Simulation summary

aluminum niobate (I-4m2) / SCAN+rVV10 / hole mass (harmonic mean over directions): 2.789 m_e
SrPtGe2Si (I4mm) / SevenNet-0 (machine-learned potential) / shear modulus (Hill average): 17.01 GPa / Young's modulus (Hill average): 47.96 GPa / elastic constant C11: 101.0 GPa / elastic constant C12: 76.35 GPa / elastic constant C13: 80.88 GPa / elastic constant C33: 121.8 GPa
LaCu (Cmcm) / hybrid DFT (HSE06) / theoretical band gap: 0.00 eV
Ba2MnO3 (Immm) / HSEsol / volume: 16.5 Å³ per atom [observed: Ba2MnO3 (Cc): volume = 17.88 Å³/atom (diffraction)]
ordered Sn0.5Si1.5C3 (Cm), 10 GPa / PET-OMat-S (machine-learned potential) / lowest optical phonon at the zone centre (negative if imaginary): 116.7 cm⁻¹
Mg2ZnO3 (Immm) / DFT (LDA) / volume: 9.2 Å³ per atom
Cd2Sn3O8 (C2/m) / hybrid DFT (HSE06) / bulk modulus: 120 GPa
Sn3Si2Ge (Imm2), ε_biax = -0.5% in the (001) plane / DFT (r2SCAN) / lowest optical phonon at the zone centre (negative if imaginary): 63.93 cm⁻¹
ZnSnBi2 (I-42d), uniaxial [001] strain of +0.75% / HISS / volume: 34.2 Å³ per atom
Ba2SrCa7Mg2 (I4mm) / DFT-PBEsol / bulk modulus: 16 GPa
Ti4PdAg3 (P4/mmm), in the unit cell of Sc4PdAg3 / hybrid DFT (HSE06) / density of states within about 0.2 eV of the Fermi level: 0.519 states/eV per atom / spin polarisation near the Fermi level: -3.98 % / largest spin moment on one atom: 1.325 μB
Ba2ScBiO6 (R-3) / MACE-MPA-0+D3(BJ) (machine-learned potential) / lowest optical phonon at the zone centre (negative if imaginary): 15.92 cm⁻¹
BaAg2SiSTe3 (Cm) / DFT-PBEsol (remark: doubtful) / mean electronic relative permittivity: 9.023 / long-wavelength refractive index (mean over directions): 3.004
Sr3MgIn2 (P4/mmm) / r2SCAN+D4 / density of states within about 0.2 eV of the Fermi level: 0.601 states/eV per atom
La2Ni2GeSi (P-6m2) / DFT-PBEsol (remark: without LO-TO splitting) / highest zone-center phonon frequency: 317 cm⁻¹
CsVTeSe2 (P-1) / MACE-MPA-0 (machine-learned potential) / formation energy: -0.76 eV per atom
Hf2RhAu3 (P4mm), uniaxial [110] strain of -0.5% / DFT (r2SCAN) / density of states within about 0.2 eV of the Fermi level: 0.416 states/eV per atom / energy relative to the unstrained cell: 0.382 meV/atom / uniaxial stress, positive in tension: -1.288 GPa
ordered Mg0.5Hg0.5Te (P3m1) / MS-PBEl (remark: doubtful: the gap is so narrow that the bands may be inverted) / mean electron effective mass: 0.04 electron masses
CaAl2SeTe3 (P1) / DFT (r2SCAN) / shear modulus (Hill average): 9.99 GPa / Young's modulus (Hill average): 26.25 GPa / Poisson's ratio (Hill average): 0.313 / longitudinal speed of sound in a polycrystal: 3.024 km/s / transverse speed of sound in a polycrystal: 1.577 km/s / elastic Debye temperature: 164.1 K
C11b Ti2Pd / DFT (LDA) / lowest optical phonon at the zone centre (negative if imaginary): 161.5 cm⁻¹
copper aluminum ditelluride (I-42d) / PET-MAD-S 1.6 (machine-learned potential) / volume: 27.4 Å³ per atom
CsScO2 (P6_3/mmc), in the unit cell of CsLuO2 / MACE-MPA-0 (machine-learned potential) / lowest optical phonon at the zone centre (negative if imaginary): -84.37 cm⁻¹
TiV3Mo2C3 (P3m1) / optPBE-vdW / density of states within about 0.2 eV of the Fermi level: 0.630 states/eV per atom
ScRuCo2C (P4/mmm), ε_biax = -1% in the (001) plane / DFT (r2SCAN) (remark: without LO-TO splitting) / highest zone-center phonon frequency: 582 cm⁻¹
InB3P2As2 (Amm2) / HSE12s / lowest optical phonon at the zone centre (negative if imaginary): 60.67 cm⁻¹
YC (R-3m) / HSE03 / volume: 16.4 Å³ per atom
NbTi3C2Si2 (Pmm2) / r2SCAN+SOC / volume: 13.8 Å³ per atom
magnesium silicon arsenide (Cm) / DFT (LDA) / volume: 23.3 Å³ per atom
lutetium hafnate (C2/m) / BLYP (remark: doubtful: it includes the strain energy of another functional's geometry) / formation energy: -3.70 eV per atom
B2 CoGa (Pm-3m), -1% uniaxial strain along [001] / DFT (r2SCAN) / lowest optical phonon at the zone centre (negative if imaginary): 245.0 cm⁻¹
HgZnSSe (P3m1), ε_biax = +1% in the (0001) plane / DFT (r2SCAN) / lowest optical phonon at the zone centre (negative if imaginary): 31.85 cm⁻¹ / mean lattice thermal conductivity at 300 K: 1.050 W/(m K) / lattice thermal conductivity across the c axis at 300 K: 1.239 W/(m K) / lattice thermal conductivity along the c axis at 300 K: 0.671 W/(m K) / mean lattice thermal conductivity at 300 K with a single isotope of each element: 1.057 W/(m K)
ZnSn (P-6m2) / hybrid DFT (HSE06) / volume: 22.4 Å³ per atom